- orthorhombic ordered Sn0.1Si0.4Ge0.5 (space group Imm2): DFT-r2SCAN (remark: doubtful) conduction-band effective mass 0.26 m0
- SiSbH (space group P3m1): r2SCAN+D3(BJ) (remark: doubtful: two programs disagree under rev-vdW-DF2) unit-cell parameter c 5.046 angstrom
- Sc2Ti2BiSb (space group I4mm): PET-OMat-S (machine-learned potential) (remark: without LO-TO splitting) ω_max(Γ) 240 cm⁻¹
- Hf2Sn (space group P63/mmc): DFT-HSE06 (remark: without LO-TO splitting) ω_max(Γ) 183 cm⁻¹
- rhombohedral Na3MoO3F3 (space group R3), -3% equibiaxial strain in (0001): DFT-r2SCAN (remark: without LO-TO splitting) ω_max(Γ) 932 cm⁻¹
- cubic Co3Ge (space group Pm-3m): mBEEF V/N 12 Å³/atom
- cubic lithium oxide (space group Fm-3m), [001] axis strained uniaxially by +4.5%: r2SCAN+D4 V/N 8 Å³/atom; vs measured: unstrained Li2O (Fm-3m): volume = 8.18 Å³/atom (diffraction)
- monoclinic PoTeSe4 (space group P2/m): rVV10 V/N 29 Å³/atom
- MgTiPdIn (space group F-43m): DFT-PBEsol theoretical E_gap 0.0 eV
- NbS2 (space group R-3m), -1.5% biaxial strain in the (0001) plane: optB88-vdW V/N 20 Å³/atom
- orthorhombic Ir2Rh (space group Immm): HISS+SOC theoretical E_gap 0.0 eV
- orthorhombic ordered SrS0.25Se0.75 (space group Pmmm): DFT-PBEsol bulk modulus 47 GPa
- tetragonal Sr2HfZrO6 (space group I4/m): evGW0@r2SCAN theoretical E_gap 6.1 eV
- orthorhombic Cd3Hg2S4Te (space group Imm2): DFT-PBEsol polycrystalline shear modulus in the Voigt-Reuss-Hill approximation 14.91 GPa, Young's modulus (Voigt–Reuss–Hill average) 41.10 GPa, polycrystalline Poisson's ratio ν (Hill average) 0.378, longitudinal sound speed in the polycrystalline material 3.500 km s⁻¹, polycrystalline shear wave velocity 1.552 km s⁻¹, θ_D from elastic constants 174.5 K
- GeSi3 (space group P-6m2): DFT-r2SCAN (remark: without LO-TO splitting) ω_max(Γ) 501 cm⁻¹; vs measured: Si0.75Ge0.25 (diamond-type random alloy, Fd-3m): highest zone-centre phonon = 502 cm⁻¹ (film, 300 K, Raman scattering)
- HfFeIrAl (space group F-43m), on the lattice of HfFeIrIn: DFT-PBEsol magnetization M 0.0 Bohr magnetons per atom
- hexagonal ScAg5 (space group P-62m): SOGGA11 ΔH_f -0.1 eV per atom
- tetragonal Sc3Pd2Cu (space group P4/mmm): rev-vdW-DF2 (remark: doubtful: it includes the strain energy of another functional's geometry) ΔH_f -0.7 eV per atom
- orthorhombic V5Al (space group Cmmm), under 20 GPa: DFT-r2SCAN unit cell dimension a 4.179 angstrom, lattice parameter b 11.98 angstrom, unit-cell parameter c 2.960 angstrom, ρ_calc 6.310 g cm⁻³, nearest-neighbor distance averaged over all atoms 2.450 angstrom, minimum distance from Al to its nearest neighbors 2.561 angstrom
- tetragonal MoNi4 (space group I4/m), (001) in-plane biaxial strain of +3%, no out-of-plane cell relaxation: DFT (LDA) near-Fermi-level density of states (DOS, window half-width ≈ 0.2 eV) 1.034 states/eV per atom, strain-induced change in total energy 34.61 meV/atom, average in-plane stress (σ_xx + σ_yy)/2 (tensile > 0) 15.47 GPa
- tetragonal Ti2Rh2AsP (space group P-4m2): optB86b-vdW V/N 16 Å³/atom
- MoPbO2 (space group C2/m): HSE12s largest atomic spin magnetic moment 1.921 μ_B
- tetragonal Y3AgZn2 (space group P4/mmm): AM05 V/N 22 Å³/atom
- tetragonal NaAgZnSnS4 (space group I-4): DFT-r2SCAN maximum phonon frequency at Γ (simulation cell) 342.5 cm⁻¹, mixing energy relative to Ag2ZnSnS4 and Na2ZnSnS4 in the I-42m structure -0.161 meV/atom
- trigonal VZr2S3Se3 (space group P3m1): rVV10 bulk modulus 38 GPa
- cubic MgZrIrAl (space group F-43m): PET-MAD-S 1.6 (machine-learned potential) polycrystalline shear modulus in the Voigt-Reuss-Hill approximation 59.35 GPa, Young's modulus (Voigt–Reuss–Hill average) 155.0 GPa, elastic modulus C11 177.9 GPa, elastic modulus C12 110.1 GPa, elastic modulus C44 86.31 GPa, polycrystalline Poisson's ratio ν (Hill average) 0.305
- hafnon (hafnium silicate), -1% equibiaxial strain in (100): DFT-PBEsol V/N 11 Å³/atom; vs measured: unstrained HfSiO4 (I41/amd): volume = 10.73 Å³/atom (diffraction)
- tetragonal SrNiGeN (space group P4/nmm): DFT-PBEsol (remark: without LO-TO splitting) ω_max(Γ) 741 cm⁻¹
- trigonal Mg2Al2Te4Se (space group P-3m1), under uniaxial strain of +1% in the [1-100] direction, other dimensions fixed: rVV10 (remark: without LO-TO splitting) ω_max(Γ) 386 cm⁻¹
- B2 TiRu, under uniaxial strain of -4.5% in the [111] direction, other dimensions fixed: DFT-r2SCAN near-Fermi-level density of states (DOS, window half-width ≈ 0.2 eV) 0.227 states/eV per atom, mean Fermi velocity ⟨v_F⟩ 7.864 10⁵ m/s, strain-induced change in total energy 36.10 meV/atom, uniaxial stress (tension positive) -18.81 GPa
- cubic ordered Mg0.75Hg0.25Se (space group P-43m): PBEsol+D3(BJ) (remark: without LO-TO splitting) ω_max(Γ) 318 cm⁻¹
- monoclinic NiTi (space group P21/m), +1.2% [100]/[010] shear strain: PET-OMat-S (machine-learned potential) lowest optical phonon frequency at Γ (imaginary shown as negative) 147.4 cm⁻¹